Computed values

## Ba5In4Te4S7 (#44)
AM05 results
atomic volume: 31.4 Å³ per atom
measured: volume 31.43 Å³/atom (293 K, diffraction)

## Ba2TiO4 (P21/c)
MS2 results
atomic volume: 17.7 Å³ per atom
measured: volume 17.65 Å³/atom (diffraction)

## PdTe2 (P-3m1)
HSE06 hybrid DFT results
atomic volume: 24.9 Å³ per atom
measured: volume 23.90 Å³/atom (113 K, diffraction)

## orthorhombic germanium(II) sulfide (#62)
optB88-vdW results
atomic volume: 21.7 Å³ per atom
measured: volume 20.48 Å³/atom (diffraction)

## cubic lanthanum sesquioxide (#206)
r2SCAN meta-GGA results
atomic volume: 18.6 Å³ per atom
measured: volume 18.62 Å³/atom (diffraction)

## alpha-VIr (Cmmm)
rev-vdW-DF2 results
atomic volume: 13.6 Å³ per atom
measured: volume 13.67 Å³/atom (diffraction)

## LiN3 (C2/m)
rVV10 results
atomic volume: 10.7 Å³ per atom

## Cs5P5Se12 (#81)
r2SCAN+rVV10 results
atomic volume: 32.9 Å³ per atom
measured: volume 33.46 Å³/atom (292 K, diffraction)

## hemimorphite (Zn4Si2O7(OH)2·H2O)
revTPSS results
atomic volume: 11.8 Å³ per atom
measured: volume 11.46 Å³/atom (70 K, diffraction)

## Cu3Au-type PdAu3
r2SCAN meta-GGA results
atomic volume: 16.9 Å³ per atom

## FeTe2O5Br (#14)
r2SCAN+U+rVV10 results
atomic volume: 16.6 Å³ per atom
measured: volume 16.67 Å³/atom (291 K, diffraction)

## tetragonal Nb5Ge3
PBE+D3 results
atomic volume: 16.3 Å³ per atom

## orthorhombic disilver sulfate (#70)
r2SCAN0 results
atomic volume: 13.6 Å³ per atom
measured: volume 13.40 Å³/atom (diffraction)

## Au2HfAl (#225)
r2SCAN+D4 results
atomic volume: 17.6 Å³ per atom

## Sr2SnS3F2 (#62)
r2SCAN meta-GGA results
atomic volume: 21.0 Å³ per atom
measured: volume 20.79 Å³/atom (diffraction)

## zinc-blende beryllium telluride
r2SCAN, at 300 K with vibrations results
atomic volume: 22.9 Å³ per atom